DFT results

crystal; symmetry; case; experimental value; functional; remark; result
LuOF; Pnma; on the lattice of ScOF; -; LMBJ; -; computed band-gap energy 7.48 eV
InAl2BN4; #111; -; -; DFT-r2SCAN; -; mean atomic volume 10.3 Å^3/atom
Fe3N2; #139; -; -; DFT-HSE06; not the ground state; net magnetization 0.00 Bohr magnetons per atom
Ge3Si2; #166; (0001) plane strained biaxially by +1.5%; -; GFN1-xTB (tight binding); without LO-TO splitting; top zone-centre optical mode 400 cm^-1
YInS2; P63/mmc; -; -; DFT-r2SCAN; -; mh* (harmonic average over directions) 0.323 m_e
delafossite AgInO2; -; (11-20) plane strained biaxially by +0.8%; unstrained AgInO2 (3-layer polytype, R-3m): smallest direct gap = 3.0 eV (powder, diffuse reflectance); DFT-PBEsol; -; computed direct gap Eg,dir 0.936 eV
NaLi2KI4; #121; -; -; DFT-PBEsol; -; total (electronic + ionic) dielectric constant 4.7
LaFeF6; Fm-3m; +1.6% biaxial strain in the (110) plane, other dimensions held; -; SCAN; -; maximum spin magnetic moment on a single atom 4.307 μ_B
CdHg2In3Sb3O3; #8; -; -; MACE-MPA-0 (machine-learned potential); -; bulk elastic modulus 23 GPa
K2Ag2ThS4; #12; -; -; DFT-r2SCAN; without LO-TO splitting; top zone-centre optical mode 284 cm^-1
HfVS2Te2; #187; -; -; DFT-HSE06; -; "DOS within ~0.2 eV of EF 0.220 states/eV per atom; spin polarization ratio near the Fermi energy -33.51 %; maximum spin magnetic moment on a single atom 1.537 μ_B"
SnSi5; #156; -; -; DFT-PBEsol; -; "Voigt–Reuss–Hill shear modulus 45.86 GPa; polycrystalline Young's modulus (Hill) 115.3 GPa; elastic modulus C11 140.9 GPa; elastic modulus C12 51.70 GPa; elastic modulus C13 39.97 GPa; elastic modulus C33 166.0 GPa"
Ag3AsS4; #31; -; -; r2SCAN+D4; -; formation energy -0.20 eV per atom
P2Te5; #43; -; -; DFT-r2SCAN; doubtful: it relaxed to a cell whose proportions differ from the given one's by over 8%; "average ε∞ 6.819; zero-frequency electronic refractive index (directional average) 2.611"
ScY3Ga2N6; #156; constrained to the ScIn3Ga2N6 lattice; -; MACE-MPA-0+D3(BJ) (machine-learned potential); -; lowest zone-center optical phonon frequency (negative if imaginary) 28.40 cm^-1
Cd2Hg2SeTe3; #156; -; -; DFT (LDA); doubtful: it includes the strain energy of another functional's geometry; formation energy -0.25 eV per atom